Computed values

orthorhombic Si3Ge2C3 (Fmm2) | SCAN | V/N: 13.3 Å3/atom
orthorhombic intermetallic Fe2PtPd(110) slab (Pmmm), 6.5 Å film | WC | DOS near E_F (about ±0.2 eV): 0.826 states/eV per atom | DOS spin polarization near E_F: -69.45 % | largest local spin magnetic moment μ_spin: 3.097 μ_B
CsKTeCl6 (F-43m) | PET-OMAD-S+D3(BJ) (machine-learned potential) | bulk elastic modulus: 17 GPa
monoclinic intermetallic Co2Al5 (C2/m) | WC (remark: doubtful: it includes the strain energy of another functional's geometry) | ΔE_f: -0.30 eV per atom; vs experiment: Co2Al5 (P63/mmc): formation enthalpy -290 kJ/mol (experimental value quoted from de Boer et al.)
hexagonal tantalum molybdenum selenide TaMoSe4 (P-6m2), As substituting for Se (AsSe) (next to 3 Ta), 1 in 16 | LDA (remark: doubtful: it includes the strain energy of another functional's geometry) | substitution energy: 1.69 eV
monoclinic In6PAs5 (P2), Sn substituting for As (SnAs) (site 3 of 3), 1 in 10 | PBEsol (remark: doubtful: it includes the strain energy of another functional's geometry) | substitution energy: 1.32 eV
rhombohedral SnTiSi8C10 (R3m) | PBEsol | highest phonon frequency at q = 0 for the cell used in the calculation: 930.9 1/cm
rhombohedral intermetallic AgAl(11-20) slab (R-3m), 7.4 Å film | optB88-vdW | E_vac − E_F: 4.58 eV
orthorhombic ordered WGe0.5Si1.5 (Cmmm) | PET-OMAD-S (machine-learned potential) | ΔE_f: -0.32 eV per atom
orthorhombic In6P5As (C222), Mg substituting for In (MgIn) (next to 1 As and 3 P), 1 in 12 | PET-OMat-S (machine-learned potential) | substitution energy: -0.09 eV
orthorhombic GaIn2As2Sb(010) slab (Imm2), 12.9 Å film | PBEsol | valence band maximum below the vacuum level: 4.57 eV
trigonal GaIn2PAs2 (P3m1) | PBE | bulk elastic modulus: 54 GPa
monoclinic ordered W0.25Mo0.75Si2 (C2/m) | PBEsol | DOS near E_F (about ±0.4 eV): 0.122 states/eV per atom
monoclinic intermetallic FeCo5 (Cm) | PBEsol | conventional unit-cell parameter β: 117.9 deg
Zr5TiO6 (P-6) | MACE-MPA-0 (machine-learned potential) | V/N: 12.6 Å3/atom
rhombohedral Mg2AsI (R3m), neutral Mg vacancy defect (VMg) (4-fold site), 28-atom cell | PBE (remark: doubtful: the moment doesn't fit the electron count, so bands are partly filled on this k-mesh) | net spin magnetization integrated over the cell: 0.999 μ_B | largest local spin magnetic moment μ_spin: 0.366 μ_B
orthorhombic zirconium titanium nitride ZrTi2N3(010) slab (Immm), 4.4 Å film | PBEsol | E_vac − E_F: 2.19 eV
monoclinic intermetallic InSn (C2/m) | PBEsol | min. internuclear distance: 3.287 Å
rhombohedral SnZn2SiO6 (R-3) | MACE-MPA-0 (machine-learned potential) | bulk elastic modulus: 158 GPa
cubic spinel In2ZnO4 | PBE | V/N: 13.2 Å3/atom
ordered Sn0.5Ge0.5S2, neutral Ge vacancy defect (VGe) in a sheet, 24-atom cell | PBE | net spin magnetization integrated over the cell: 2 μ_B | largest local spin magnetic moment μ_spin: 0.377 μ_B
triclinic tantalum niobium vanadium oxide TaNbV2O8 (P-1) | PBE (remark: doubtful: the cell and its end members may not have kept one structure) | ΔH_mix relative to TaNb3O8 (C2/m) and TaV3O8 (C2/m): -53.79 meV per atom
monoclinic ordered Hf0.4Zr0.6N (C2/m), neutral Zr vacancy defect (VZr) (site 1 of 2), 30-atom cell | LDA | DOS near E_F (about ±0.4 eV): 0.257 states/eV per atom
orthorhombic ordered PtGe0.5Si0.5(010) slab (Pmc2_1), 6.0 Å film | PBE | DOS near E_F (about ±0.2 eV): 0.540 states/eV per atom
CdCl2-type CdBr2, sheet, 2 layers | PBE+D3 | electron affinity (EA): 4.19 eV
monoclinic NiCoGeSi(100) slab (P2_1), 13.5 Å film | r²SCAN (remark: doubtful: it includes the strain energy of another functional's geometry) | specific surface energy: 1.18 J m⁻²
rhombohedral Sb2Te3 (R-3m), neutral Te antisite on the Sb site (TeSb), under -1% of biaxial strain in the (0001) plane, 35-atom cell | PBE+D3(BJ) | mean radial displacement of the defect's first coordination shell (positive outward): 0.038 Å | largest atomic shift in the host crystal: 0.077 Å
tetragonal intermetallic Li2MgBi (P4/mmm), Pb substituting for Bi (PbBi), 1 in 8 | RPBE (remark: doubtful: it includes the strain energy of another functional's geometry) | substitution energy: 0.71 eV
trigonal Sn4C3Ge(11-20) slab (P3m1), 7.5 Å film | PBE | theoretical E_g (direct): 0.438 eV
Hg2ZnTe3 (Imm2), (010) surface, 6.9 Å film | PBEsol | valence band maximum below the vacuum level: 5.05 eV
tetragonal magnesium cadmium zinc oxide Mg2CdZnO4 (P4mm), neutral Zn vacancy defect (VZn), 32-atom cell, from the pure elements | SevenNet-l3i5 (machine-learned potential) | defect formation energy: 3.15 eV
trigonal magnesium phosphide Mg3P2(11-20) slab (P-3m1), 12.4 Å film | PBE0@PBE | theoretical energy band gap: 2.27 eV; vs experiment: bulk Mg3P2 (Ia-3): band gap 1.6 eV (approximate value)